First-principles data

## K2TlBr3 (space group #71)
r²SCAN results
volume: 36.5 Å³ per atom

## YScZr6Cu4 (space group #107)
PBEsol results
volume: 19.2 Å³ per atom

## KTlCl4 (space group #88)
PET-OMAD-S (machine-learned potential) results
volume: 30.2 Å³ per atom
experiment: volume = 30.33 Å³/atom (diffraction)

## BaTiP2O8 (space group #147)
SevenNet-l3i5 (machine-learned potential) results
volume: 14.2 Å³ per atom

## Ta2WMoP4 (space group #187)
r²SCAN+rVV10 results
volume: 15.0 Å³ per atom

## ScZr2Zn3 (space group P4/mmm)
r²SCAN results
volume: 18.4 Å³ per atom

## Ta2C (tantalum hemicarbide) (space group #162)
PBEsol results
volume: 13.6 Å³ per atom
experiment: Ta2C (P-3m1): volume = 13.77 Å³/atom (293 K, diffraction)

## NbRu3Ni2Al4 (space group #38)
SevenNet-0 (machine-learned potential) results
volume: 13.6 Å³ per atom

## KV2Cl6 (space group P-31m)
PBEsol results
volume: 25.6 Å³ per atom

## Ag4Al2Ga (space group Pm)
r²SCAN results
volume: 16.7 Å³ per atom

## LaZnGe (space group #63)
r²SCAN results
volume: 23.1 Å³ per atom

## Mn2CoNi (space group #119)
PET-OMat-S (machine-learned potential) results
volume: 11.2 Å³ per atom

## La5CoIn (space group #123)
SG4 results
volume: 28.1 Å³ per atom

## Mn4AlC2As (space group #187)
MACE-MPA-0 (machine-learned potential) results
volume: 10.9 Å³ per atom

## TiNi6Ga (space group #123)
r²SCAN results
volume: 11.2 Å³ per atom

## LaLuO3 (lanthanum lutetium oxide) (space group #148)
MACE-MPA-0 (machine-learned potential) results
volume: 15.5 Å³ per atom

## Zr3Fe (space group #63)
PBEsol results
volume: 19.2 Å³ per atom
experiment: volume = 20.09 Å³/atom (diffraction)

## SnSi3 (space group #1)
MACE-MPA-0 (machine-learned potential) results
volume: 21.2 Å³ per atom

## Li2CdSiS4 (space group #82)
r²SCAN results
volume: 20.8 Å³ per atom

## NbSiC2 (space group #31)
r²SCAN+D3(BJ)-ATM results
volume: 12.1 Å³ per atom

## InAl3Sb4 (space group #8)
r²SCAN results
volume: 30.9 Å³ per atom

## HfZr2AuN (space group #123)
r²SCAN results
volume: 17.3 Å³ per atom

## Al2Ge2O7 (space group #227)
r²SCAN results
volume: 9.2 Å³ per atom
experiment: Al2Ge2O7 (C2/c): volume = 11.39 Å³/atom (diffraction)

## YBiV2O8 (space group #119)
HSE06 results
volume: 13.8 Å³ per atom

## MgHfPtPd (space group F-43m)
PET-OMat-S (machine-learned potential) results
volume: 17.2 Å³ per atom

## CoNb2Se6 (space group #12)
r²SCAN+rVV10 results
volume: 21.6 Å³ per atom

## AgCu9 (space group #123)
SevenNet-l3i5 (machine-learned potential) results
volume: 12.5 Å³ per atom

## K4ZnCdPbSn (space group #8)
r²SCAN results
volume: 36.7 Å³ per atom

## HfTa3 (space group #123)
SevenNet-0 (machine-learned potential) results
volume: 19.1 Å³ per atom

## SiO2 (space group P212121)
rigid-ion Morse (force field) results
volume: 13.3 Å³ per atom
experiment: volume = 15.57 Å³/atom (diffraction)

## Fe2PtPdNi2 (space group #123)
r²SCAN results
volume: 12.7 Å³ per atom

## InGa2Al3P6 (space group C2)
HSE06 results
volume: 21.2 Å³ per atom